Formula	Symmetry	Method	Cell volume per atom [Å³ per atom]	observed
orthorhombic CrSi$_{2}$ (chromium disilicide)	Fddd	r2SCAN	11.6	CrSi2 (P6422): volume = 12.02 Å³/atom (diffraction)
Cs3Au3As2	R-3m	r²SCAN+rVV10	32.3	-
InSnTe	R-3m	r²SCAN+rVV10	35.8	-
rhombohedral F$_{9}$K$_{3}$N$_{2}$	R32	r²SCAN+rVV10	18.4	-
orthorhombic Cu$_{2}$GeMnSe$_{4}$	Pmn2$_{1}$	r2SCAN	22.3	-
triclinic BiOF (bismuth oxyfluoride)	P1	HSE06	20.7	BiOF (P4/nmm): volume = 14.66 Å³/atom (diffraction)
hexagonal SnTi$_{6}$Zn	P-6m2	r2SCAN	17.1	-
trigonal Ag$_{2}$I$_{6}$Pd	P-31m	r²SCAN+rVV10	33.9	-